At the PBE level, Co1 Pd1 Si2 (P2_1, No. 4) (remark: doubtful: it includes the strain energy of another functional's geometry) shows a formation energy per atom of -0.38 eV per atom.
According to LDA, ordered PbTe0.75S0.25 (Pm-3m, No. 221) (remark: doubtful: it includes the strain energy of another functional's geometry) has an alloy formation enthalpy from the Fm-3m parent compounds PbS and PbTe of 61.29 meV per atom.
At the PBEsol level, C1 N2 Nb1 Ta2(010) (Amm2, No. 38) (thickness t = 9.2 Å) shows a density of states within about 0.2 eV of the Fermi energy of 0.502 states/eV per atom.
According to LDA, ordered GaTe0.5Se0.5 (R3m, No. 160) has a cell volume per atom of 26.5 Å³/atom.
At the PBE level, carbon-site oxygen (next to 6 Zr) in Al2 C2 Ta1 Zr3 (P3m1, No. 156) (sublattice concentration 1/8) shows a density of states within about 0.4 eV of the Fermi energy of 0.355 states/eV per atom.
According to SevenNet-0+D3(BJ) (machine-learned potential), aluminum nitride(10-10) (thickness t = 5.4 Å) has a specific surface energy of 2.39 J m-2.
According to PET-OMat-S (machine-learned potential), Co2 Rh1 Ru2 (R3m, No. 160) has a cell volume per atom of 12.8 Å³/atom.
At the PBE level, fluorite-type cobalt disilicide (Fm-3m, No. 225) shows a cell volume per atom of 12.9 Å³/atom. Experiment gives CoSi2 (Fm-3m) a volume of 12.87 Å³/atom (diffraction).
According to SevenNet-0 (machine-learned potential), a 2D sheet of PbO-type iron telluride (1 layer thick) (remark: doubtful: it includes the strain energy of another functional's geometry) has a formation energy per atom of -0.11 eV per atom.
According to PET-MAD-S 1.6 (machine-learned potential), substitutional niobium in tungsten (sublattice concentration 1/32) has a ΔE_sub of -0.19 eV.
At the mBJ level, TaNbN2 (Imm2) shows a computed energy gap of 0.69 eV.
According to LDA, Mo1 Ni4 V1 (C2/m, No. 12) has a density of states within about 0.2 eV of the Fermi energy of 0.800 states/eV per atom.
According to LDA, a 2D sheet of Bi1 F1 S2 Sr1 (P4/nmm, No. 129) (1 layer thick) has a conduction band minimum below the vacuum level of 4.68 eV.
According to PBEsol, 6R-calcium digermanide(11-20) (thickness t = 6.0 Å) has an avg. NN distance rNN of 2.637 Å, a height difference between the highest and lowest nuclei in the film of 4.561 Å and a minimum nearest-neighbour distance of 2.460 Å.
According to PBEsol, As1 Ga3 N1 P1(010) (Cm, No. 8) (thickness t = 5.5 Å) has an ionisation energy of 5.29 eV.
According to r2SCAN, silver-site indium (next to 9 Ag and 3 Al) in Ag4 Al1 (R-3m, No. 166) (25% In substitution) has a density of states within about 0.4 eV of the Fermi energy of 0.283 states/eV per atom.
According to GLLB-SC, a 2D sheet of ordered W0.5Mo0.5SSe (Pm, No. 6) (2L) has an electron band mass of 0.45 m_e.
At the PBE level, calcium selenite(110) (Pnma, No. 62) (thickness t = 7.8 Å) shows a conduction band minimum below the vacuum level of 1.97 eV.
According to PBEsol, a neutral interstitial oxygen atom in molybdenum phosphide (P3m1, No. 156) (in-plane strain: +1.2% biaxial, plane: (0001), cell size: 36 atoms, μ_P at the P-rich limit) has an E_f of -0.03 eV.
At the SevenNet-l3i5 (machine-learned potential) level, the neutral zirconium vacancy in Ir2 Si2 Ta1 Zr1 (Pmn2_1, No. 31) (vs. pure elements, 24 atoms/cell) shows an E_f of 3.13 eV.
At the PET-OMAD-S (machine-learned potential) level, C2 Hf1 Si1(11-20) (R3m, No. 160) (thickness t = 5.0 Å) shows a specific surface energy of 1.74 J m-2.
According to HSE06, CuPt-ordered Ga0.5Al0.5As(11-20) (thickness t = 6.0 Å) has a conduction band minimum below the vacuum level of 4.78 eV.
According to PW91, a 2D sheet of Hf2 S3 Se3 Zr1 (remark: doubtful: the cell and its end members may not have kept one structure) has an enthalpy of mixing from the two-dimensional end members Hf2ZrSe6 and Hf2ZrS6 of the same structure type of -0.580 meV per atom.
According to PET-OMat-S (machine-learned potential), aluminum-site silicon in Al1 As2 Ga2 P1 (I-4m2, No. 119) (sublattice concentration 1/5) has a ΔE_sub of 1.16 eV.
At the PBE level, a slab cut parallel to the (010) plane of Pd1 Sn1 (slab thickness of about 8 Å) shows a lattice parameter a of 6.219 Å, a unit cell dimension b of 6.433 Å, an avg. NN distance rNN of 2.685 Å and a thickness excluding van der Waals radii of 6.078 Å.
At the PBE+D3(BJ) level, a 2D sheet of 2H-tin disulfide (P-3m1, No. 164) (2L) shows an electron band mass of 0.39 m_e.
According to PBEsol, nickel disilicide(111) (Fm-3m, No. 225) (thickness t = 18.7 Å) has an avg. NN distance rNN of 2.318 Å, a height difference between the highest and lowest nuclei in the film of 16.88 Å and a minimum nearest-neighbour distance of 2.291 Å.
At the PBE level, InAlGa2Sb4 (Pmm2) (remark: doubtful) shows a Voigt–Reuss–Hill shear modulus of 23.89 GPa, a VRH Young's modulus of 60.55 GPa, a ν (Hill average) of 0.268, a theoretical Vickers hardness (Hv, empirical model) of 3.607 GPa, a longitudinal sound velocity vl (polycrystalline) of 3.864 km/s and a vt (polycrystal) of 2.177 km/s.
According to PBEsol, ordered Cd0.4Zn0.6S(11-20) (R3m, No. 160) (thickness t = 5.9 Å) has a specific surface energy of 0.45 J m-2.
At the PBE level, Nb1 O4 W1(100) (P-42_1m, No. 113) (thickness t = 9.9 Å) (remark: doubtful: it includes the strain energy of another functional's geometry) shows a specific surface energy of 1.13 J m-2.
According to MACE-MPA-0 (machine-learned potential), Ag2 Au1 Li1 (Fmmm, No. 69) has an alloy formation enthalpy from the I4/mmm parent compounds LiAg3 and LiAu3 of -36.39 meV per atom.
At the PBEsol level, a slab cut parallel to the (11-20) plane of zirconium diboride (approx. thickness 8 Å, Ti instead of the outermost Zr) shows an avg. NN distance rNN of 1.975 Å, a thickness excluding van der Waals radii of 6.078 Å and a nearest-neighbour distance from a substitution site to the rest of the slab of 2.408 Å.